{"compound": "Zn2Mg2Sr (100) surface", "space_group": "No. 139", "system": "film 6.6 angstroms in thickness", "method": "HSE06 hybrid DFT", "theoretical electronic band gap [eV]": 0.00}
{"compound": "CaNi4Sn2", "space_group": "I4/mcm", "system": "(101) surface, 5.4 Å film", "method": "HSEsol", "remark": "doubtful: it includes the strain energy of another functional's geometry", "γ_surf [J/m²]": 1.48}
{"compound": "Ni5LiCs4S8", "space_group": "No. 1", "system": "intermediate defect pair", "method": "HISS", "theoretical gap between the highest occupied and lowest unoccupied levels [eV]": 1.874, "total spin magnetic moment of the cell [μB]": 2, "largest atomic spin magnetic moment [μB]": 1.007}
{"compound": "ordered W0.5Mo0.5Se2", "space_group": "No. 160", "method": "HSE06 hybrid DFT", "theoretical largest spacing between adjacent energy levels near the Fermi level [eV]": 1.414, "theoretical gap between the highest occupied and lowest unoccupied levels [eV]": 1.414, "expt.": "W0.5Mo0.5Se2 (monolayer, P63/mmc): optical gap 1.57 eV (monolayer, 300 K, photoluminescence)"}
{"compound": "WTi3O8", "space_group": "P2/m", "system": "neutral Ti vacancy (site 2 of 2), 24-atom cell, from the pure elements", "method": "LAK", "remark": "doubtful: it includes the strain energy of another functional's geometry", "formation energy [eV]": 6.75}
{"compound": "Nb2Ti2C3", "space_group": "No. 2", "system": "neutral point defect Nb_Ti, 28-atom supercell, referenced to the pure elements", "method": "DFT-LDA", "remark": "doubtful: it includes the strain energy of another functional's geometry", "formation energy [eV]": 0.26}
{"compound": "Ga6In2Se7S", "space_group": "No. 156", "system": "neutral point defect V_Se (site 6 of 7), calculated in a cell of 48 atoms", "method": "r²SCAN+D3(BJ)", "average outward displacement of the defect's nearest neighbors [Å]": -0.350, "largest displacement of a host atom [Å]": 0.351}
{"compound": "Co4WTa (10-10) surface", "space_group": "No. 164", "system": "film 12.1 angstroms in thickness", "method": "AM05", "workfunction [eV]": 4.00}
{"compound": "Sc4InAlN6", "space_group": "P3m1", "system": "O substituting for N (site 1 of 6), 1 in 24", "method": "DFT (PBEsol)", "substitution energy [eV]": -2.91}
{"compound": "magnesium germanide", "space_group": "No. 157", "system": "point defect Li_Mg (4-fold site), 1-in-18 replacement", "method": "r²SCAN+rVV10", "DOS within ~0.4 eV of EF [states/eV per atom]": 0.209}
{"compound": "SrHfO3", "space_group": "Cmcm", "system": "Rb substituting for Sr (4-fold site), 1 in 8", "method": "vdW-DF-C09", "remark": "doubtful: it includes the strain energy of another functional's geometry", "substitution energy [eV]": 4.69}
{"compound": "Al8PAs6Sb", "space_group": "No. 25", "system": "point defect Te_Sb, 1-in-4 replacement", "method": "DFT-LDA", "remark": "doubtful: it includes the strain energy of another functional's geometry", "substitution energy [eV]": 0.18}
{"compound": "Au3InSbBi", "space_group": "P21/m", "method": "r2SCAN meta-GGA", "remark": "doubtful: it includes the strain energy of another functional's geometry", "enthalpy of formation [eV/atom]": -0.04}
{"compound": "Ge2Si5C", "space_group": "No. 8", "method": "DFT-LDA", "DOS within ~0.4 eV of EF [states/eV per atom]": 0.081}
{"compound": "In7Te10", "space_group": "No. 155", "system": "point defect Ti_In (site 1 of 3), 1-in-14 replacement", "method": "r²SCAN+rVV10", "remark": "doubtful: it includes the strain energy of another functional's geometry", "substitution energy [eV]": 0.86}
{"compound": "zircon-type CrEuO4 (110) surface", "system": "film 7.7 angstroms in thickness", "method": "HISS", "E_vac − E_VBM [eV]": 7.15}
{"compound": "Pd13Mo3", "space_group": "No. 38", "method": "r2SCAN meta-GGA", "a [Å]": 7.659, "lattice parameter b [Å]": 7.908, "lattice constant c [Å]": 7.880}
{"compound": "MgBa3Ge2 (010) surface", "space_group": "No. 72", "system": "film 7.7 angstroms in thickness", "method": "DFT-LDA", "remark": "doubtful: it includes the strain energy of another functional's geometry", "γ_surf [J/m²]": 0.48}
{"compound": "Al6OsReU4 (10-10) surface", "space_group": "No. 164", "system": "film 9.0 angstroms in thickness", "method": "DFT (PBEsol)", "nearest-neighbor distance averaged over all atoms [Å]": 2.569, "z_max − z_min of the slab's atomic positions [Å]": 7.507, "closest atom–atom distance [Å]": 2.503}
{"compound": "WCo4NiSi9", "space_group": "R3m", "system": "neutral Si vacancy (site 2 of 9), 45-atom cell", "method": "optB88-vdW", "DOS within ~0.4 eV of EF [states/eV per atom]": 0.354}
{"compound": "Al6GaAs6Sb", "space_group": "No. 160", "system": "neutral point defect Ga_As (site 6 of 6), calculated in a cell of 42 atoms", "method": "r2SCAN meta-GGA", "average outward displacement of the defect's nearest neighbors [Å]": 0.011, "largest displacement of a host atom [Å]": 0.072}
{"compound": "GaCu2Ca2 (100) surface", "space_group": "No. 71", "system": "film 8.5 angstroms in thickness", "method": "DFT-LDA", "remark": "doubtful", "DOS within ~0.2 eV of EF [states/eV per atom]": 0.479}
{"compound": "SnCu2Br6", "space_group": "No. 148", "system": "sheet, 1L", "method": "HISS", "E_vac − E_VBM [eV]": 7.25}
{"compound": "Te2Se", "space_group": "R3m", "method": "rVV10", "remark": "doubtful", "conduction-band effective mass [m₀]": 0.11}